Calculated properties

[r2SCAN] caesium (Cs) (space group Im-3m): volume = 122.6 Å³ per atom [experiment: volume = 111.66 Å³/atom (78 K, diffraction)]
[PET-OMAD-S (machine-learned potential)] NbTiN₂ (space group P-6m2): elastic constant C44 = 120.6 GPa, Poisson's ratio (Hill average) = 0.272, longitudinal speed of sound in a polycrystal = 8.109 km/s, transverse speed of sound in a polycrystal = 4.535 km/s, elastic Debye temperature = 700.8 K
[r2SCAN] Ag₂FeF₄ (space group P4₁22): largest spin moment on one atom = 3.800 μB
[r2SCAN] KF (space group Fm-3m), +0.8% biaxial strain in the (001) plane: volume = 19.0 Å³ per atom [experiment: unstrained KF (Fm-3m): volume = 19.11 Å³/atom (diffraction)]